Q: What does PET-MAD-S 1.6 (machine-learned potential) give for Tl2Ga2S2TeSe in Pm (remark: without LO-TO splitting)?
A: The maximum zone-center phonon frequency (no LO-TO splitting) is 372 cm⁻¹.

Q: What does LAK give for Rh3IrAl4 in P4/mmm?
A: The formation energy from the elements is -1.12 eV per atom.

Task: estimate the WC result for RhCu2Al in I4/mmm.
Answer: cell volume per atom 12.7 Å³ per atom

Q: What does PET-MAD-S 1.6 (machine-learned potential) give for LiYRhAs in F-43m (remark: without LO-TO splitting)?
A: The maximum zone-center phonon frequency (no LO-TO splitting) is 314 cm⁻¹.

Task: estimate the TM result for α-cristobalite SiO2.
Answer: cell volume per atom 13.2 Å³ per atom
In the lab, it shows a volume of 14.27 Å³/atom (diffraction).

Q: What does r²SCAN give for In2CoNiSb2 in R3m?
A: The unit-cell parameter a is 4.364 Å, the cell parameter along the c axis is 21.42 Å, the ρ_calc is 8.331 g/cc, the mean nearest-neighbor separation is 2.658 Å, the shortest Co–X distance (X in the first shell) is 2.643 Å and the longest Co–neighbour distance in the first coordination sphere is 2.665 Å.

Q: What does r2SCAN+D4 give for CdGa2O4 in P-42m ((001) biaxial strain, ε = +2.4%)?
A: The lowest optical phonon frequency at Γ (imaginary shown as negative) is 90.56 cm⁻¹, the average high-frequency dielectric constant is 3.573 and the isotropically averaged refractive index n(λ → ∞) is 1.890.

Task: estimate the WC result for AgGa2Ge in P4/mmm (fixed MgGa2Ge cell).
Answer: calculated band gap Eg 0.00 eV